Computed values

Compound & Symmetry & Method & Result & experimental value \\
\hline
PbSnO3 & P6322 & r2SCAN & ρ 7.13 g/cm^3; decomposition energy (negative if stable) 20 meV atom⁻¹; atomization energy per atom 4.54 eV per atom & PbSnO3 (phase not stated): density = 8.1 g/cm³ \\
Na$_3$SrBiO$_5$ & P$\bar{1}$ & r2SCAN & ρ 5.18 g/cm^3; decomposition energy (negative if stable) 10 meV atom⁻¹; atomization energy per atom 3.96 eV per atom & - \\
spinel MgSc2Se4 & Fd-3m & PBE & calculated E$_g$ 1.1 eV & band gap = 2.3 eV (powder, optical absorption) \\
huntite-type GdAl$_3$(BO$_3$)$_4$ & - & PBE & ρ 4.21 g/cm^3; decomposition energy (negative if stable) -1 meV atom⁻¹; atomization energy per atom 6.62 eV per atom & - \\
CsPtTl & Pnma & r2SCAN & net spin moment 0.0 μB per atom & - \\
La8Ni4Ga4I3 & P-6m2 & r2SCAN & E$_{form}$ -0.8 eV per atom & - \\
EuLuSb & I4/mmm & r2SCAN & ρ 8.21 g/cm^3; decomposition energy (negative if stable) -1 meV atom⁻¹; atomization energy per atom 4.00 eV per atom; DOS at the Fermi level 0.56 per eV per atom & - \\
Tl$_2$FeCl$_5$ & P4/mmm & r²SCAN+U+rVV10 & net spin moment 0.0 μB per atom & - \\
TiSnF$_8$ & Pc & r²SCAN+rVV10 & ρ 4.12 g/cm^3; decomposition energy (negative if stable) 36 meV atom⁻¹; atomization energy per atom 4.67 eV per atom & - \\
ScRuSn & P$\bar{6}$2m & r2SCAN & net spin moment 0.0 μB per atom & - \\
RbLuO2 & R-3m & r²SCANh & calculated smallest direct gap 5.01 eV; ρ 7.50 g/cm^3; decomposition energy (negative if stable) -103 meV atom⁻¹ & density = 7.6 g/cm³ \\
Zr$_2$FeSb$_2$ & Pmn2$_1$ & r2SCAN & calculated E$_g$ 0.0 eV & - \\
CsSnF3 & R-3 & rev-vdW-DF2 & ρ 3.84 g/cm^3; decomposition energy (negative if stable) 80 meV atom⁻¹ & - \\
ZnMnS$_2$ & Pna2$_1$ & r²SCAN+rVV10 & average volume per atom 20 Å³ per atom & - \\
LiMgRhCl6 & R3 & r2SCAN & E$_{form}$ -1.6 eV per atom & - \\
MoOs5Si4 & P4/mmm & r2SCAN & net spin moment 0.0 μB per atom & - \\